{"compound": "GaS (gallium monosulfide)", "space_group": "Fm-3m, cubic", "method": "PBE+D4", "density of states within about 0.2 eV of the Fermi level [states/eV per atom]": 0.412, "mean Fermi velocity [10⁵ m/s]": 8.856, "energy relative to the P63/mmc structure [meV/atom]": 181.9}
{"compound": "Ga5AsSb4", "space_group": "R3m", "method": "PBEsol", "lattice constant a [Å]": 4.264, "lattice constant c [Å]": 52.16, "density [g/cm³]": 5.523, "mean distance to the nearest neighbour [Å]": 2.585, "shortest distance from As to its first shell of neighbours [Å]": 2.456, "longest distance from As to its first shell of neighbours [Å]": 2.562}
{"compound": "Mg4ZnO5", "space_group": "Immm", "method": "LDA", "formation energy [eV per atom]": -2.8}
{"compound": "ZrSi2O6", "space_group": "C2, monoclinic", "system": "uniaxially strained by +2% along [100]", "method": "WC", "electron effective mass [electron masses]": 0.69}
{"compound": "CuBiBr4", "space_group": "Cmmm, orthorhombic", "method": "PBE", "formation energy [eV per atom]": -0.6}
{"compound": "CsZnFeF6", "space_group": "Imma", "method": "PBE+U", "lattice constant a [Å]": 7.414, "lattice constant b [Å]": 7.549, "lattice constant c [Å]": 10.65}
{"compound": "HgMg2SeTe2", "space_group": "P3m1", "method": "PW91", "calculated band gap [eV]": 0.4}
{"compound": "BaPbHf2O6", "space_group": "P4/mmm, tetragonal", "system": "(001)-plane biaxial strain: -3%", "method": "PBE", "calculated smallest direct gap [eV]": 3.572}
{"compound": "SiPBr", "space_group": "Ima2, orthorhombic", "system": "uniaxial strain ∥ [001]: +3%, transverse dimensions constant", "method": "PBE+D3(BJ)", "calculated band gap [eV]": 1.1}
{"compound": "HfSnS4", "space_group": "Cmmm, orthorhombic", "system": "(001)-plane biaxial strain: +2%", "method": "LDA", "remark": "doubtful", "density of states within about 0.2 eV of the Fermi level [states/eV per atom]": 0.101}
{"compound": "Ti2Zr3Al", "space_group": "R32", "method": "PET-OMat-S (machine-learned potential)", "lowest optical phonon at the zone centre (negative if imaginary) [cm⁻¹]": 85.71}
{"compound": "Hf3CoPd2Ge3", "space_group": "Amm2, orthorhombic", "system": "in the Ti3CoPd2Ge3 lattice", "method": "optB88-vdW", "calculated band gap [eV]": 0.0}
{"compound": "W3P", "space_group": "I-42m, tetragonal", "method": "r²SCAN", "formation energy [eV per atom]": -0.1}
{"compound": "Fe3Pt2Ni3", "space_group": "P4mm, tetragonal", "system": "uniaxially strained by -3% along [110]", "method": "PBEsol", "lattice constant a [Å]": 3.565, "lattice constant c [Å]": 7.489, "density [g/cm³]": 12.81, "mean distance to the nearest neighbour [Å]": 2.484, "shortest distance from Fe to its first shell of neighbours [Å]": 2.483, "longest distance from Fe to its first shell of neighbours [Å]": 2.685}
{"compound": "SiC3", "space_group": "P-4m2", "system": "+4.5% biaxial strain in the (001) plane, other dimensions held", "method": "GFN1-xTB (tight binding)", "calculated band gap [eV]": 2.4}
{"compound": "InGaO3", "space_group": "R32", "system": "-0.5% biaxial strain in the (11-20) plane", "method": "PBE", "calculated band gap [eV]": 1.4, "lab value": "unstrained InGaO3 (β-Ga2O3 type, C2/m): band gap = 3.3 eV (approximate)"}
{"compound": "Pb3HfNb2O9", "space_group": "P4/mmm, tetragonal", "method": "SevenNet-l3i5 (machine-learned potential)", "volume [Å³ per atom]": 14}
{"compound": "GeSi3", "space_group": "P2/m, monoclinic", "system": "(001)-plane biaxial strain: +2.4%", "method": "r²SCAN", "remark": "without LO-TO splitting", "highest zone-center phonon [cm⁻¹]": 490, "lab value": "Si0.75Ge0.25 (diamond-type random alloy, Fd-3m): highest zone-centre phonon = 502 cm⁻¹ (film, 300 K, Raman scattering)"}
{"compound": "LiSe2O2Cl", "space_group": "Imm2, orthorhombic", "method": "PBEsol+D3(BJ)", "calculated band gap [eV]": 0.5}
{"compound": "Cu6ZnBi", "space_group": "Pmm2, orthorhombic", "system": "(010)-plane biaxial strain: +2%", "method": "PBE", "volume [Å³ per atom]": 15}
{"compound": "Ni4GeSi3", "space_group": "Pm", "system": "+1.2% biaxial strain in the (001) plane", "method": "PBEsol", "density of states within about 0.2 eV of the Fermi level [states/eV per atom]": 0.258, "energy relative to the unstrained cell [meV/atom]": 2.760, "mean in-plane stress, positive in tension [GPa]": 3.220}
{"compound": "KYTi2O6", "space_group": "Amm2", "system": "on the lattice of KYHf2O6", "method": "LAK", "hole mass (harmonic mean over directions) [m_e]": 1.621}
{"compound": "TaSnSe4", "system": "sheet, +3% uniaxial strain along a shortest lattice vector, other dimensions held", "method": "CHGNet 0.3.0 (machine-learned potential)", "energy relative to the unstrained cell [meV/atom]": 2.138, "uniaxial stress, positive in tension [N/m]": 0.545}
{"compound": "GeSi6", "space_group": "R3m, rhombohedral", "system": "ε_biax = +2% in the (0001) plane, all other strains zero", "method": "LDA", "electron effective mass [electron masses]": 0.28}